Simulation summary

compound; space group; system; experiment; method; remark; volume [Å³/atom]
Li2CdPd; Fm-3m; -; -; PET-OMat-S (machine-learned potential); -; 15.4
B2 TiCu; #221; -; TiCu (P4/mmm): volume 14.08 Å³/atom (diffraction); vdW-DF-cx; -; 14.2
rhombohedral CoNiSi2Ge2; #166; -; -; PET-OMat-S (machine-learned potential); -; 14.1
Na2TaNbO6; P4/mmm; -3% uniaxial strain along [100]; -; PET-OMat-S (machine-learned potential); -; 12.5
tetragonal SrFeCO2; #123; -; -; PW91+U; -; 12.4
orthorhombic Pt4Pd2Si3; #38; -; -; PET-MAD-S 1.6 (machine-learned potential); -; 14.5
Ba2HfTiO6; Pmm2; -; -; DFT (r2SCAN); -; 13.8
rutile TiO2; #136; +0.75% biaxial strain in the (001) plane; unstrained TiO2 (P42/mnm): volume 10.39 Å³/atom (diffraction); PET-OMat-S (machine-learned potential); -; 10.8
InGaNSb; P3m1; -2% biaxial strain in the (0001) plane; -; MACE-MPA-0 (machine-learned potential); -; 21.9
SnGeS2; Cm; -; -; DFT (r2SCAN); doubtful: it relaxed to a cell whose proportions differ from the given one's by over 8%; 23.3
alpha-NiS; -; +2.4% biaxial strain in the (0001) plane; unstrained NiS (P63/mmc): volume 13.60 Å³/atom (diffraction); PET-OMat-S (machine-learned potential); -; 13.7
WZ GaAs; -; -; GaAs (F-43m): volume 22.59 Å³/atom (diffraction); PET-OMAD-S (machine-learned potential); -; 22.7
Mg2Sn2SiO8; C2/m; -; -; MACE-MPA-0 (machine-learned potential); -; 11.8
hexagonal CsMnI3; #194; -2.4% biaxial strain in the (0001) plane; unstrained CsMnI3 (P63/mmc): volume 40.42 Å³/atom (diffraction); CHGNet 0.3.0 (machine-learned potential); -; 40.9
orthorhombic ordered Si0.5Ge0.25Sn0.25; #25; -; -; DFT-LDA; -; 23.4
monoclinic OsSbSe; #14; +1.6% biaxial strain in the (001) plane; -; CHGNet 0.3.0 (machine-learned potential); -; 20.6